DFT results

Q: What does DFT (r2SCAN) give for Li2RhIn (F-43m) (under 5 GPa pressure)?
A: The volume is 14.5 Å^3/atom.

Task: estimate the rev-vdW-DF2 result for Ge2Sc2Te5 (R3m) (under 1 GPa pressure).
Answer: volume 27.9 Å^3/atom

Q: What does PBE+U give for YGeVO5 (P-1)?
A: The volume is 12.3 Å^3/atom.

Q: What does DFT (PBE) give for SnGe3O8 (Cmmm)?
A: The volume is 10.8 Å^3/atom.

Q: What does MACE-MPA-0 (machine-learned potential) give for monoclinic BaBiO3 (C2/m) (biaxial ε_∥ = +2.4%, (010) plane)?
A: The volume is 17.7 Å^3/atom.
In experiments on unstrained BaBiO3 (C2/m), the volume is 16.35 Å³/atom (diffraction).

Q: What does MACE-MPA-0 (machine-learned potential) give for La2Ti2O7 (Cmc21)?
A: The volume is 13.0 Å^3/atom.
As measured, La2Ti2O7 (P21) has a volume of 12.65 Å³/atom (diffraction).

Q: What does SevenNet-l3i5 (machine-learned potential) give for LuGe2 (Cmmm) (biaxial ε_∥ = +2%, (100) plane) (remark: doubtful: it relaxed to a cell whose proportions differ from the given one's by over 8%)?
A: The volume is 20.7 Å^3/atom.

Task: estimate the DFT (PBE) result for WNbGe2Si2 (P4mm).
Answer: volume 15.1 Å^3/atom

Q: What does DFT (PBE) give for YZnPb (Imma)?
A: The volume is 24.6 Å^3/atom.

Q: What does DFT (PBE) give for NbTi3O8 (C222)?
A: The volume is 12.1 Å^3/atom.

Task: estimate the DFT (PBE) result for Sr2TaSnO6 (C2/m).
Answer: volume 14.4 Å^3/atom

Q: What does DFT (r2SCAN) give for Ag2ZnGeH8 (P3m1)?
A: The volume is 14.3 Å^3/atom.